{"formula": "FeNi3H", "sg": "Pm-3m, no. 221", "xc": "r2SCAN", "energy of formation [eV/atom]": -0.1}
{"formula": "LiScPd3", "sg": "Cmmm, no. 65", "xc": "r2SCAN", "net moment [μB/atom]": 0.0}
{"formula": "Li6NCl3", "sg": "Fm-3m, no. 225", "xc": "r2SCAN+D4", "density [g/cm³]": 1.72, "energy above competing phases [meV/atom]": 94}
{"formula": "KP4O6Cl", "sg": "P6/mmm, no. 191", "xc": "rev-vdW-DF2", "volume [Å³/atom]": 15}
{"formula": "Ta4VRu3", "sg": "P4/mmm, no. 123", "xc": "r2SCAN+rVV10", "frequency of ⁵¹V's highest NQR line [MHz]": 0.90}
{"formula": "K2Li2SrP2", "sg": "R-3m, no. 166", "xc": "r2SCAN+rVV10", "energy of formation [eV/atom]": -0.7}
{"formula": "Y5In3", "sg": "I4/mcm, no. 140", "xc": "r2SCAN", "spin polarisation of the current, negative for the minority spin [%]": 12, "lowest plasma frequency of any direction [eV]": 1.40, "highest plasma frequency of any direction [eV]": 2.98, "resistivity times mean free path [10⁻¹⁶ Ω m²]": 39.5, "resistivity times mean free path, along the best axis [10⁻¹⁶ Ω m²]": 22.1, "resistivity times mean free path, along the worst axis [10⁻¹⁶ Ω m²]": 65.3}
{"formula": "lead metastannate", "sg": "R3c, no. 161", "lab value": "PbSnO3 (Fd-3m): band gap 2.8 eV (powder, UV-vis diffuse reflectance)", "xc": "HSE06", "calculated least direct gap [eV]": 3.62}
{"formula": "PtGeO4", "sg": "I41md, no. 109", "xc": "r2SCAN", "volume [Å³/atom]": 10}
{"formula": "Pd4Cu3In", "sg": "Im-3m, no. 229", "xc": "r2SCAN", "resistivity at 300 K of a square wire 8 nm wide in r2SCAN [μΩ cm]": 36.1}
{"formula": "stannous chlorofluoride", "sg": "Pnma, no. 62", "case": "gap: HSE06, wavelength: 532, thickness: 500", "xc": "PBE with spin-orbit coupling, by independent particles and with the shift to HSE06's gap, where absorption reaches 1 per μm", "photon energy at which absorption reaches 1 per μm with spin-orbit coupling [eV]": 4.51}
{"formula": "Ba5Zr3Ti2O15", "sg": "R-3m, no. 166", "xc": "HSE06", "calculated band gap [eV]": 4.0}
{"formula": "antiperovskite Ba3SnO", "lab value": "volume 32.34 Å³/atom (diffraction)", "xc": "r2SCAN", "volume [Å³/atom]": 33}
{"formula": "MgTe", "sg": "Fm-3m", "lab value": "MgTe (F-43m): band gap 3.6 eV", "xc": "HSE06", "calculated least direct gap [eV]": 3.10}
{"formula": "3R-tungsten(IV) selenide", "sg": "R3m, no. 160", "lab value": "WSe2 (hexagonal, P63/mmc): density 9 g/cm³", "xc": "r2SCAN+D4", "density [g/cm³]": 9.06, "energy above competing phases [meV/atom]": -615}
{"formula": "NiSiS", "sg": "Pca21", "xc": "r2SCAN", "remark": "without LO-TO splitting", "top optical phonon [cm-1]": 456}